Computed values

We ran SevenNet-0 (machine-learned potential) on RbLiZnSe2 (I-4m2) (remark: without LO-TO splitting) and found that its top zone-centre optical mode is 298 1/cm.
When BaAl2SiSe6 (P1) (+2.4% biaxial strain in the (010) plane) is calculated with r²SCAN (remark: without LO-TO splitting), the top zone-centre optical mode is 435 1/cm.
When La3SnO (Pm-3m) (under biaxial strain of +0.8% in the (001) plane) is calculated with SevenNet-0 (machine-learned potential) (remark: without LO-TO splitting), the top zone-centre optical mode is 168 1/cm.
We ran MACE-MPA-0+D3(BJ) (machine-learned potential) on CdI2-type SiS2 (P-3m1) (remark: without LO-TO splitting) and found that its top zone-centre optical mode is 490 1/cm. As measured, SiS2 (bulk chain structure of edge-sharing tetrahedra, Ibam) has a highest zone-centre phonon of 630 cm⁻¹ (Raman).
When Rb2BiSbO4 (C2) (+3% strain along [100], no Poisson relaxation) is calculated with r²SCAN (remark: without LO-TO splitting), the top zone-centre optical mode is 608 1/cm.
We ran SevenNet-0 (machine-learned potential) on TaTiNb4Si4 (P4/m) (-0.5% biaxial strain in the (001) plane) (remark: without LO-TO splitting) and found that its top zone-centre optical mode is 402 1/cm.
We ran PET-MAD-S 1.6 (machine-learned potential) on AuCu2Al (Pmmm) (remark: without LO-TO splitting) and found that its top zone-centre optical mode is 285 1/cm.
We ran HISS on MgScPtCu (F-43m) (remark: without LO-TO splitting) and found that its top zone-centre optical mode is 286 1/cm.